First-principles data

In5GaTeSe5, neutral Te-on-Se antisite (site 2 of 5) in a sheet, 36-atom cell, from the pure elements / PET-OMAD-S (machine-learned potential) / defect formation energy: 0.3 eV
inverse perovskite Sr₃SnO / r2SCAN / density: 4.823 g/cm³ / mean distance to the nearest neighbour: 2.790 Å / lattice constant a: 5.154 Å / mean distance from Sr to its 2 nearest neighbours: 2.577 Å; vs measured: density 4.78 g/cm³ (perovskite type), a = 5.139 Å (cubic antiperovskite, single crystal, literature diffraction value)
Y₂OS₂(001) slab (P2₁/c, #14), 10.1 Å thick film / HSE06 / mean distance to the nearest neighbour: 2.383 Å / distance between the film's outermost nuclei: 9.646 Å / shortest distance between two atoms: 2.145 Å
Bi₃AsS₃ (P2₁/m, #11), Sn_As, 1 out of 4 / LDA (remark: doubtful: it includes the strain energy of another functional's geometry) / substitution energy: 1.1 eV
SrTaIr2Al (I-4m2), (100) surface, 8.4 Å film / vdW-DF-cx (remark: doubtful: it includes the strain energy of another functional's geometry) / surface energy: 1.9 J/m2
Rb₂CaZn₂Se₄ (C2/m, #12) / HSE06 / volume: 29 Å³/atom
Rb₂K₄SbBi (P-6m2, #187), Sr_Rb (next to 3 Bi and 6 K), Sr doping level: 12.5% / BEEF-vdW (remark: doubtful: the moment doesn't fit the electron count, so bands are partly filled on this k-mesh) / calculated gap between filled and empty levels: 0.000 eV
Sb₄SiS₈ (F-43m, #216) / HSE06 / volume: 26 Å³/atom
Hf₂AlB₆(10-10) slab (P6/mmm, #191), 9.2 Å thick film / HSE06 / work function: 4.3 eV
Cd₄ZnSe₅(11-20) slab (R3m, #160), 6.3 Å thick film / HSE06 / electron affinity: 3.8 eV
CdAs₂ (Pna2₁, #33) / PBEsol / volume: 27 Å³/atom
RuIrCu2Al8 (P422), neutral Cu vacancy (next to 8 Al and 2 Ir), 48-atom cell / r2SCAN / mean outward shift of the defect site's first shell of neighbours: -0.056 Å / largest shift of a host atom: 0.096 Å
YInSe₃(100) slab (P2₁/m, #11), 20.9 Å thick film / PBEsol / surface energy: 0.2 J/m2
LaYRh₂Ge₄ (C2/m, #12), neutral Geᵢ, 32-atom supercell / r2SCAN / density of states within about 0.4 eV of the Fermi level: 0.323 states/eV per atom
Nb2Pt3S6Se4 (P3m1), Cr substituting for Nb (next to 6 S), 1 in 6 / HSEsol (remark: doubtful) / net spin moment of the cell: 2.111 μB
InGa₂AlP₄ (P1, #1), Si_P (site 4 of 8), 1 out of 16 / r2SCAN / calculated widest gap near the Fermi level: 0.659 eV / calculated gap between filled and empty levels: 0.000 eV
orthorhombic In₂W₃O₁₂(100) slab, 13.5 Å thick film / r2SCAN / calculated band gap: 4.5 eV
Zr₂N₂O (I4/mmm, #139) / HSE06 / volume: 18 Å³/atom
YCuSb₂(100) slab (P4/nmm, #129), 8.5 Å thick film / TASK / density of states within about 0.2 eV of the Fermi level: 0.409 states/eV per atom
In₃GaSe₃S, 2D sheet / HSE06 / electron affinity: 4.2 eV
Mg₃S₂Se (Cc, #9) / SCAN+rVV10 / volume: 23 Å³/atom
triclinic CuWO₄ / r2SCAN (remark: not the ground state) / volume: 11 Å³/atom; vs measured: volume 11.02 Å³/atom (diffraction)
Na2LiAu3 (P63/mmc), Ag substituting for Na, 1 in 12 / r2SCAN+SOC (remark: doubtful: it includes the strain energy of another functional's geometry) / substitution energy: 0.7 eV
karrooite (MgTi₂O₅) (Cmcm, #63), Ag_Ti, 1 out of 12 / r2SCAN / net spin moment of the cell: 1 μB / largest spin moment on one atom: 0.335 μB